DFT results

r²SCAN+rVV10 run on CsNaCrO₄ [P6₃] finished: V/N = 19.4 Å^3/atom
r2SCAN run on La₈I₇ [P6̄m2] finished: V/N = 35.2 Å^3/atom
r²SCAN+rVV10 run on InGaS₃ [Cmc2₁] finished: V/N = 22.3 Å^3/atom
r2SCAN run on Sc₃Pt₄Sn₂ [P6̄2m] finished: V/N = 19.2 Å^3/atom
r2SCAN run on YNi2Zn2 [I4/mmm] finished: V/N = 15.8 Å^3/atom
r2SCAN run on Rb3LaF6 [P-31c] finished: V/N = 25.1 Å^3/atom
r2SCAN run on CsZn2AuSe3 [P2221] finished: V/N = 27.2 Å^3/atom
r2SCAN run on Tl3PO4 [P63] finished: V/N = 20.0 Å^3/atom
rev-vdW-DF2 run on Tl₄SI₂ [C2/m] finished: V/N = 35.9 Å^3/atom
r²SCAN+rVV10 run on Hg₃Te₂I₂ [I2₁3] finished: V/N = 35.6 Å^3/atom; vs lab value: Hg3Te2I2 (C2/c): volume 34.77 Å³/atom (diffraction)
r2SCAN run on K₂NaAlAs₂O₆ [P3̄m1] finished: V/N = 13.7 Å^3/atom
rev-vdW-DF2 run on NaBiO₂ [Pm] finished: V/N = 15.3 Å^3/atom; vs lab value: NaBiO2 (C2/c): volume 15.60 Å³/atom (diffraction)
r²SCAN+U+rVV10 run on Cs₂MnF₅ [Cmc2₁] finished: V/N = 21.0 Å^3/atom
r²SCAN+rVV10 run on Na₃Al₃Sb₄ [I4̄3d] finished: V/N = 25.1 Å^3/atom
r²SCAN+rVV10 run on NaAgS [Fddd] finished: V/N = 22.7 Å^3/atom
r²SCAN+U run on heterosite FePO₄ finished: V/N = 11.5 Å^3/atom; vs lab value: volume 11.32 Å³/atom (diffraction)
PBE run on Cs₂NaAlAs₂ [Ibam] finished: V/N = 32.5 Å^3/atom
r2SCAN run on TaNbCN [R3m], no spin finished: V/N = 11.1 Å^3/atom
rev-vdW-DF2 run on SCl₈ [P1] finished: V/N = 28.0 Å^3/atom
r2SCAN run on scheelite-type NaBiMo₂O₈ [I4̄] finished: V/N = 13.2 Å^3/atom
r2SCAN run on Cs₃RbI₄ [Im3̄m] finished: V/N = 47.8 Å^3/atom
PBE run on Li₃Y₃FeSb₂ [P6̄2m] finished: V/N = 22.2 Å^3/atom
r²SCAN+U run on Mg2MnWO6 [P-1] finished: V/N = 11.3 Å^3/atom
r2SCAN run on U₃TaN₄ [I4/mmm] finished: V/N = 13.4 Å^3/atom